Q: What does WC give for the (111) surface of Ni3Ga (Pm-3m) (6.1 Å film)?
A: The density of states within about 0.2 eV of the Fermi level is 1.058 states/eV per atom, the spin polarisation near the Fermi level is -47.98 % and the largest spin moment on one atom is 0.345 μB.

Q: What does PW91 give for Br1 Cl1 Zr1(100) surface (#129) (thickness t = 11.6 Å)?
A: The work function is 3.86 eV.

When S2 Ta1 (Fmm2) is measured, the volume is 35.06 Å³/atom (diffraction).
Task: estimate the vdW-DF-cx result for S2 Ta1 (#166).
Answer: volume 18.9 Å³ per atom

Task: estimate the LDA result for a substitutional B impurity in cubic diamond (C) (on 1 of 54 sublattice sites) (remark: doubtful).
Answer: substitution energy 1.20 eV

Task: estimate the r2SCAN result for ordered ZnS₀.₅Se₀.₅ (#156).
Answer: lattice constant a 3.906 Å and lattice constant c 19.18 Å

Q: What does PBEsol give for Cd1 Hg1 Se3 Zn1(11-20) surface (#156) (thickness t = 6.3 Å)?
A: The electron affinity is 4.29 eV.

Task: estimate the PET-OMAD-S (machine-learned potential) result for Ge1 Hg1 Se2 (#31).
Answer: volume 23.8 Å³ per atom

Task: estimate the PBE result for ordered Sn₀.₅Ge₀.₅O₂(100) surface (#113) (thickness t = 9.2 Å) (remark: doubtful: it includes the strain energy of another functional's geometry).
Answer: surface energy 0.88 J/m²